Fr$_2$KInH$_2$F$_4$ [I4/mmm] by GGA-PBEsol => c$_{33}$ 43.52 GPa, c$_{44}$ 10.42 GPa, Poisson's ratio (Voigt–Reuss–Hill average) 0.286, polycrystalline longitudinal elastic wave velocity v$_l$ 2.945 km s⁻¹, polycrystalline transverse sound velocity 1.612 km s⁻¹, Θ$_D$ (elastic) 197.8 K
orthorhombic OsB$_2$ [Pmmn], biaxially strained by +1% in the (001) plane by PET-OMat-S (machine-learned potential) => V/N 9 Å3/atom; vs experimental value: unstrained OsB2 (Pmmn): volume 9.14 Å³/atom (diffraction)
B$_2$NP [P3m1], biaxially strained by +1% in the (10$\bar{1}$0) plane by HSE => cell length c 4.890 Å, ρ$_{calc}$ 3.139 g/cm3, nearest-neighbor distance averaged over all atoms 1.690 Å, distance from nitrogen to the closest atom in its first coordination shell 1.601 Å, longest center-to-vertex distance in the N coordination polyhedron 1.748 Å, (10$\bar{1}$0) out-of-plane strain -0.301 %
ordered Ge$_{0.375}$Si$_{0.625}$ [P$\bar{4}$m2], biaxially strained by +2.4% in the (110) plane by HSE12s => computed minimum direct energy gap 1.106 eV
YGaAlAs3 [C2221] by LDA => E$_{form}$ -0.5 eV per atom
Sc2CuSi2 [P4/mbm] by GGA-PBEsol => K$_0$ 113 GPa
CuAu-ordered Ga$_{0.5}$Al$_{0.5}$As [P$\bar{4}$m2] by r²SCAN => V/N 23 Å3/atom
LiGaC [F-43m] by r²SCAN => ρ$_{calc}$ 4.854 g/cm3, nearest-neighbor distance averaged over all atoms 2.144 Å, unit-cell edge length a 4.951 Å, ⟨d⟩ from the Ga site to its 4 NNs 2.144 Å